First-principles data

formula & space group & case & method & result & experiment \\
\hline
cubic LaAlO3 & No. 221 & uniaxial strain ∥ [110]: +3% & DFT-r2SCAN & ρ_calc 6.426 g/cc; average nearest-neighbor distance 2.052 Å; d_min(La–first shell) 2.673 Å; maximum distance from La to its first-shell neighbors 2.758 Å; mean strain normal to the load axis -0.599 % & unstrained LaAlO3 (perovskite, R-3c): density = 6.532 g/cm³ (from unit-cell volume) \\
rock-salt germanium selenide & No. 225 & - & DFT-r2SCAN & ρ_calc 5.683 g/cc; average nearest-neighbor distance 2.808 Å; length of lattice vector a 5.617 Å; Se-site bond length averaged over the 6 nearest neighbours 2.808 Å & a = 5.73 Å (high-temperature cubic B1); GeSe (orthorhombic, Pnma): density = 5.52 g/cm³ \\
CPb2 & No. 74 & - & DFT-PBEsol & ρ_calc 9.850 g/cc; average nearest-neighbor distance 2.235 Å; length of lattice vector a 2.836 Å; b-axis lattice constant 13.47 Å; c 7.525 Å; avg. 1NN shell distance (Pb site) 2.603 Å & - \\
InAl5N6 & P3m1 & - & DFT-PBEsol & ρ_calc 4.102 g/cc; average nearest-neighbor distance 1.904 Å; length of lattice vector a 3.160 Å; c 15.63 Å; In-site bond length averaged over the 4 nearest neighbours 2.091 Å & - \\
HgBe4SSe4 & Imm2 & - & DFT-PBEsol & ρ_calc 5.305 g/cc; average nearest-neighbor distance 2.236 Å; length of lattice vector a 3.669 Å; b-axis lattice constant 3.696 Å; c 26.99 Å; Hg-site bond length averaged over the 4 nearest neighbours 2.568 Å & - \\
CsW2C6 & Fd-3m & - & DFT-PBE & ρ_calc 4.995 g/cc; average nearest-neighbor distance 2.273 Å; length of lattice vector a 11.51 Å; C-site bond length averaged over the 2 nearest neighbours 2.048 Å & - \\
Cr3Se4 & No. 12 & AFM, alternating (010) planes & DFT-PBEsol & ρ_calc 6.376 g/cc; average nearest-neighbor distance 2.467 Å & Cr3Se4 (monoclinic, NiAs-related, C2/m): density = 5.818 g/cm³ (X-ray density, X-ray diffraction) \\
FeIrMn2 & Fm-3m & +0.5% uniaxial strain along [001] & DFT-PBE & ρ_calc 11.66 g/cc; average nearest-neighbor distance 2.548 Å; d_min(Mn–first shell) 2.548 Å; maximum distance from Mn to its first-shell neighbors 2.548 Å; mean strain normal to the load axis -0.213 % & - \\
Ir5La & No. 191 & - & DFT-PBEsol & ρ_calc 17.39 g/cc; average nearest-neighbor distance 2.710 Å; length of lattice vector a 5.317 Å; c 4.292 Å; avg. 1NN shell distance (Ir site) 2.645 Å & a = 5.399, c = 4.203 Å (diffraction) \\
MnTiAsBi & P3m1 & - & DFT-PBE & ρ_calc 8.027 g/cc; average nearest-neighbor distance 2.633 Å; length of lattice vector a 3.759 Å; c 6.539 Å; Bi-site bond length averaged over the 6 nearest neighbours 2.862 Å & - \\
zinc-blende vanadium nitride & - & - & DFT-PBE & ρ_calc 4.879 g/cc; average nearest-neighbor distance 1.929 Å; length of lattice vector a 4.455 Å; shortest interatomic distance involving V 1.929 Å & VN (rock-salt (B1), Fm-3m): density = 6.13 g/cm³ (theoretical density from lattice constant) \\
Cd2AuPtGe2 & No. 166 & - & DFT-PBE & ρ_calc 9.847 g/cc; average nearest-neighbor distance 2.711 Å; length of lattice vector a 4.358 Å; c 23.44 Å; Cd-site bond length averaged over the 7 nearest neighbours 2.928 Å & - \\
Co2PdIrGe4 & No. 6 & - & DFT-PBE & ρ_calc 9.856 g/cc; average nearest-neighbor distance 2.420 Å; length of lattice vector a 5.498 Å; b-axis lattice constant 3.473 Å; c 6.239 Å; lattice angle β of the conventional cell 90.23 deg & - \\
HfZrPb2O6 & No. 38 & - & DFT-PBE & ρ_calc 8.765 g/cc; average nearest-neighbor distance 2.113 Å; length of lattice vector a 8.315 Å; b-axis lattice constant 5.897 Å; c 6.029 Å; Hf-site bond length averaged over the 5 nearest neighbours 2.085 Å & - \\
hafnium(IV) nitride & No. 227 & - & DFT-PBEsol & ρ_calc 10.84 g/cc; average nearest-neighbor distance 2.099 Å; avg. 1NN shell distance (Hf site) 2.150 Å & Hf3N4 (cubic (c-Hf3N4), I-43d): density = 13.06 g/cm³ \\
PbCdO2 & C2/m & - & rev-vdW-DF2 & ρ_calc 9.029 g/cc; average nearest-neighbor distance 2.252 Å; length of lattice vector a 5.027 Å; b-axis lattice constant 4.964 Å; c 10.38 Å; lattice angle β of the conventional cell 92.73 deg & - \\